| formula | space group | system | functional | remark | result | expt. |
|---|---|---|---|---|---|---|
| SiO2/Si(110) interface | - | Si atom (bonded to 3 Si at 2.35 to 2.41 Å; 3.5 Å from the defect's centre; 8.4 Å into the Si from the interface) at a Si vacancy (charge -2; 6.7 Å into the Si from the interface) in a stack | r²SCAN ΔSCF on HSE06 geometries | atoms' shifts narrowly missed their lab check; one small model of the interface; the frozen core made Si's shifts 12% too large in test molecules | Si 2p core-level shift relative to the same atom in the defect-free structure -0.98 eV | - |
| gaseous SiHMe3 | - | name: trimethylsilane | ωB97X-D3(BJ) | - | zero-point energy 3.253 eV | - |
| Mo segregant at the coincidence interface between Cu(111) and β-Si3N4(0001) | - | one solute atom per 0.50 nm², matched at 9:1 surface cells, rotated by 0°, Si3N4 strained by -0.3% and -0.3% | DFT-r2SCAN | not checked against measurements; an idealized interface, with no sites tried inside the Si3N4 | segregation energy at the most stable site, relative to a substitutional site in bulk Cu (negative = favorable segregation) -0.63 eV | - |
| gaseous WF | - | name: tungsten monofluoride | ωB97M-V without VV10//ωB97X-D3(BJ) | - | permanent electric dipole moment 2.58 D | - |
| wurtzite GaN doped with 16.7% Sc on the cation sites, with the dopants aligned in continuous columns along the c axis | - | stress-free, Ga40Sc8N48 cell | DFT-PBEsol | - | a-axis lattice parameter 3.240 Å; cell length c 5.194 Å | - |
| gaseous ZrCl3(NH2)⁺ | - | doublet, cation of: amidotrichlorozirconium | ωB97X-D3(BJ) | - | Zr Hirshfeld charge 0.80 e; Hirshfeld charge on each Cl atom -0.06 e; net charge on the amido ligand from Hirshfeld population analysis 0.40 e; Zr Hirshfeld spin population 0.03; integrated spin density on each Cl atom (Hirshfeld partitioning) 0.03; Hirshfeld spin density on the amido ligand 0.93 | - |
| amorphous In-Zn-O with In:Zn = 1:3 | - | Zn atom (bonded to 4 O at 1.91 to 2.03 Å), defect-free, quenched sample 3 | DFT-r2SCAN | such values missed their lab check; a learned potential made the glass | C_Q (e²qQ/h) of ⁶⁷Zn 15.4 MHz; EFG tensor asymmetry 0.58 | - |
| wurtzite BeO | - | carbon on the beryllium site, charge -4, C relaxed off the site, like an interstitial beside a vacancy, no free-carrier scattering, 1e20 defects/cm³ | r²SCAN + T-matrix and Boltzmann transport | this method missed its lab check on dopants that give free carriers | average defect scattering rate of 3 THz phonons from mass contrast alone 0.0054 ns⁻¹; average defect scattering rate of 4 THz phonons from mass contrast alone 0.018 ns⁻¹; average defect scattering rate of 6 THz phonons from mass contrast alone 0.10 ns⁻¹; average defect scattering rate of 8 THz phonons from mass contrast alone 0.40 ns⁻¹; average defect scattering rate of 12 THz phonons from mass contrast alone 3.3 ns⁻¹; average defect scattering rate of 16 THz phonons from mass contrast alone 3.6 ns⁻¹ | - |
| In4LaNi | Cmcm | axes a < c < b | DFT-r2SCAN | - | a-axis length 4.500 Å; unit cell dimension b 16.950 Å; cell length c 7.237 Å | a = 4.482, b = 16.895, c = 7.221 Å (diffraction, on the paper's own axes) |
| freestanding HfO2 membrane with (111) faces and 8 cation layers, derived from the polar oIII polymorph (Pca2_1) | - | polar axis c, with 1 × (OH⁻ added on the positive face and H⁺ added on the negative face) per 45 Å² cell | r²SCAN+rVV10 | not checked against measurements; sensitive to the arrangement of H | vacuum level (VL) offset of the +P face with respect to the −P face 0.70 eV; ionisation potential shift relative to the clean slab (measured from the bulk valence band maximum, averaged over the two faces) -0.64 eV | - |
| the reaction Ta(CH3)3Cl2* + AlCl2* → Ta(CH3)3Cl* + AlCl3* on Al-terminated Al3Ta(110) | - | - | harmonic transition-state theory on RPBE//rev-vdW-DF2 | the barrier may be too low, as DFT didn't follow the whole path; no saddle, as the path falls straight to the products | log10 of the reverse rate constant in s⁻¹ at 300 °C, per site at unit coverages -4.4 | - |
| fluorinated w-ZnO(10-10) (11.9 F/nm²) | - | ligand transfer F* + HCl → Cl* + HF, which hands Cl to a top Zn atom (originally bonded to 4 F and 1 O), 1.34 nm² cell | rev-vdW-DF2//r²SCAN+rVV10 | r2SCAN+rVV10 missed its lab check on barriers; the surface is metastable, as it has a lower form | reaction barrier with respect to the adsorbed reactant 0.10 eV; ETS − E_separated reactants -0.18 eV; energy barrier of the back reaction from the adsorbed products 0.22 eV | - |
| α-cristobalite SiO2(101) with 4.9 OCH3 per nm² | - | reaction aniline → C6H6N(CH3)* + H* (in which the surface's O-C bond parts, with what it took from the surface in brackets), 1.63 nm² cell, gas at 10 Pa | transition-state theory on ωB97M-V//r²SCAN+rVV10 | r2SCAN+rVV10 missed its lab check on sticking probabilities; with estimated vibrations | log10 of the rate constant from the adsorbed state in s⁻¹ at 250 °C -19.2 | - |
| freestanding Hf0.5Zr0.5O2 membrane with (101) faces and 8 cation layers, derived from the polar oIII polymorph (Pca2_1) | - | polar axis c, Hf and Zr in alternate planes, with 3 H2O taken up on each face and 1 × (H⁺ taken off on the positive face and H⁺ added on the negative face) per 37 Å² cell | LDA on r²SCAN+rVV10 geometries | not checked against measurements; some molecules are loosely bound and turn easily; sensitive to the arrangement of H | vacuum level (VL) offset of the +P face with respect to the −P face -0.47 eV | - |
| C2H4/(2×2)-O/Ir(111) with a quarter monolayer of fcc-site O | - | coverage 0.98 per nm², intact | vdW-DF2 | - | shortest interfacial C-Ir bond, adsorbate C to substrate Ir 2.29 Å | - |
| a-InGaZnO4 (low density, 5.24 g/cc) | - | O atom (bonded to 2 In and 2 Zn; 3.70 Å from the defect) at an O vacancy holding two H (charge +2; as one H on metal and a hydroxyl; the missing O was bonded to 2 In and 2 Zn; nearest metals In at 2.0 Å, In at 2.2 Å, Zn at 2.2 Å, Zn at 2.3 Å and Ga at 3.4 Å) | DFT-r2SCAN | such values missed their lab check; a learned potential made the glass | ¹⁷O quadrupolar coupling constant C_Q 2.53 MHz; EFG tensor asymmetry 0.76 | - |
| Ta_4 cluster adsorbed on Ru(0001) | - | unreacted with the surface | DFT-PBEsol | the same calculation in r2SCAN+rVV10 missed its lab check | energy of the heaped or upright form less the flat-lying form 1.78 eV | - |
| planar-constrained layered hexagonal phase of AlN with 4.17% of the cations replaced by Ca and 4.17% of the anions by O | - | stress-free, one quasi-random Al46Ca2N46O2 cell | DFT-r2SCAN | not checked against measurements | total energy difference with respect to the wurtzite phase 221.9 meV per formula unit | - |
| reaction [ZnCl(H2O)5]⁺ (octahedral, singlet) → [ZnCl(H2O)4]⁺ (trigonal bipyramidal, singlet) in water | - | balanced by liquid water | LC-ωPBE-D3(BJ)/SMD//B3LYP-D4 with no outer waters | not checked against measurements | ΔG⦵ at 25 °C -4.8 kJ/mol | - |
| SiClN(CH3)2 adsorbed on Si-terminated IrSi(011) (axes b < a < c) | - | - | rev-vdW-DF2 | - | nearest-neighbour N_ads–Si_surf distance 1.96 Å; nearest-neighbour Si_ads–Ir_surf distance 2.32 Å; nearest-neighbour distance from adsorbate Si to surface Si 2.80 Å; intra-adsorbate C–N bond length 1.49 Å; intra-adsorbate N–Si bond length 1.92 Å; intra-adsorbate Si–Cl bond length 2.09 Å | - |
| gas-phase oxidative addition RhCp(CO) + Si2H6 → Rh(SiH3)2Cp(CO) | - | - | r²SCAN-D4//ωB97X-D3(BJ) | the same calculation in ωB97M-V missed its lab check on transition metals' reaction enthalpies | ΔH of reaction at 298 K -273.5 kJ/mol | - |
| amorphous In2O3 | - | O atom (bonded to 4 In; 2.91 Å from the defect) at interstitial H (charge -1; as H on metal; nearest metals In at 1.8 Å, In at 2.0 Å, In at 3.1 Å, In at 3.4 Å and In at 3.4 Å) | LAK on r²SCAN geometries | such values missed their lab check; a learned potential made the glass; usually not the lowest form at this charge; includes a lasting rearrangement of the glass | ¹⁷O quadrupolar coupling constant C_Q 2.24 MHz | - |
| clean RuAl(110) surface | - | surface Ru atom (bonded to 6 Al and 4 Ru, and to C of the adsorbate; 0.1 Å above the adsorbate-free surface's top heavy atom; one of 2 alike) beside intact adsorbed CF, coverage 1.00 per nm² | r²SCAN+rVV10 | at best metastable, as a reacted form is lower | min. Ru-Al bond distance 2.60 Å; largest bond length d(Ru–Al) 2.69 Å; shortest Ru–Ru bond 2.89 Å; longest Ru–Ru bond length 3.02 Å; bond length between surface Ru and adsorbate C 1.92 Å | - |
| TiO2 glass | - | reaction Ti-O + H2O → Ti-OH + H-O of one molecule with one Ti-O bond, at one 1.92 Å bond picked as typical, with the attacked Ti bonded to 6 O, and the leaving O to 3 Ti at angles of 97° and 155° to the bond | r²SCAN on r²SCAN+rVV10 geometries | barely checked against measurements; a learned potential made the glass; other bonds change too; probably about 0.2 eV too low, to judge by coupled cluster on molecules; the search is unsure in glasses with a metal; the attacked bond doesn't fully break; a higher saddle may lie on the way | energy of the activated complex relative to the free gas and the bare glass 1.22 eV; E_act with respect to the molecule's most favorable state next to the bond 0.59 eV | - |